Formula; Symmetry; System; experiment; Theory; Remark; Result
C12H14N4O6Zn; P-1; under 0.5 GPa; -; HSE06+D3(BJ); -; calculated direct band gap 4.151 eV
Si5Ge4Sn; Imm2; under 2 GPa; -; evGW0@r²SCAN; -; calculated direct band gap 0.562 eV
CdMg2ZnTe4; Pmm2; -; -; LDA; -; calculated direct band gap 1.560 eV
SnO2; I4/m; -; SnO2 (rutile, P42/mnm): band gap = 3.5 eV; r²SCAN; -; calculated direct band gap 2.774 eV
tetragonal BaTiO3; P4mm; -; smallest direct gap = 3.05 eV (tetragonal, single crystal, 298 K, from k^2 extrapolation, optical absorption edge); HSE; -; calculated direct band gap 3.692 eV
Cd4SeTe3; P3m1; cell parameters taken from Cd4STe3; -; LDA; -; calculated direct band gap 0.207 eV
C4H12Ge; Pnma; -; -; HSE06+D3(BJ); -; "calculated direct band gap 6.880 eV; orientationally averaged effective hole mass (harmonic average) 2.292 m0"
SbOCl3; C2/m; -; -; HSE06+D3(BJ); -; calculated direct band gap 2.973 eV
Cd5MgSe4Te2; P3m1; uniaxial strain ε = -0.8% along [11-20]; -; HSE; -; "calculated direct band gap 1.025 eV; energy difference ΔE with respect to the unstrained lattice 0.317 meV atom⁻¹; uniaxial stress (tension positive) -0.352 GPa"
Si2H8NO2P; P21/c; -; -; r²SCAN+D3(BJ); doubtful: it relaxed to a cell whose proportions differ from the given one's by over 8%; calculated direct band gap 3.522 eV
Hf2SnSe6; C2/m; [010], [100] shear strain component = +1.8%; -; rev-vdW-DF2; -; calculated direct band gap 0.613 eV
CsHgNO3Cl2; P63/mmc; (10-10) biaxial strain, ε = +1%; unstrained CsHgNO3Cl2 (P63/mmc): band gap = 3.1 eV; r²SCAN; -; calculated direct band gap 3.424 eV
InGa3AsSb3; Amm2; cell parameters taken from InAl3AsSb3; -; HSE; -; "calculated direct band gap 0.439 eV; 50th-percentile optical transition energy 3.628 eV"
alpha-SrSiO3; -; uniaxial strain ε = +2.4% along [010]; -; HSE; -; calculated direct band gap 6.430 eV
Hf4Se5S3; Pm; -; -; DD-RSH-CAM+SOC; -; calculated direct band gap 1.247 eV
CuAgSbO3; Pc; on the lattice of CuAgBiO3; -; HSE; -; "calculated direct band gap 2.240 eV; orientationally averaged effective hole mass (harmonic average) 1.924 m0"
WMoO6; Cmmm; -; -; GGA-PBEsol; -; calculated direct band gap 0.219 eV
Cd2MgSSe2; P-3m1; -; -; B1WC; -; calculated direct band gap 2.058 eV
SrSi4O9; C2; -; -; HISS; -; "calculated direct band gap 7.597 eV; VRH shear modulus G 88.98 GPa; E_Hill 226.0 GPa; Voigt-Reuss-Hill Poisson ratio ν_VRH 0.270; speed of sound (longitudinal, polycrystalline) 8.648 km/s; polycrystalline transverse sound velocity 4.854 km/s"
ZnBi2PbO6; R3; -; -; GW (G₀W₀@r²SCAN); -; calculated direct band gap 2.389 eV
SnPb4Se5; R-3m; +1.2% uniaxial strain along [1-100]; -; r²SCAN; -; calculated direct band gap 0.433 eV
Cd2Zn3S4Te; R3m; -; -; M08-SO; -; "calculated direct band gap 2.085 eV; 50th-percentile optical transition energy 8.066 eV"
Sc2Si4O11; P-1; -; -; GW (G₀W₀@HSE06); -; calculated direct band gap 7.700 eV
C8H10; Pbca; -; -; HSE06+D3; -; calculated direct band gap 7.088 eV
bismuthinite (Bi2S3); -; -; Bi2S3 (Pnma): smallest direct gap = 1.7 eV (electrodeposited film); LDA; -; calculated direct band gap 1.253 eV
AlNbO4; Cmcm; cell parameters taken from AlVO4; -; TASK; -; calculated direct band gap 4.462 eV
MoPt2Se5Te; Cm; -0.75% uniaxial strain along [010]; -; HSE; -; calculated direct band gap 0.507 eV
Mg2Lu2O5; P63/mmc; -; -; TASK; -; calculated direct band gap 4.727 eV
HfGeN2O; I4mm; -; -; B3PW91; -; calculated direct band gap 2.421 eV
Pb3In4O9; R32; -; -; LAK; -; calculated direct band gap 2.592 eV
Cu2HPSe4; P1; -; -; GW (G₀W₀@r²SCAN); -; calculated direct band gap 1.148 eV
Mg2Hg3Se5; I-4m2; cell parameters taken from Mg2Hg3S5; -; GGA-PBEsol; -; calculated direct band gap 0.448 eV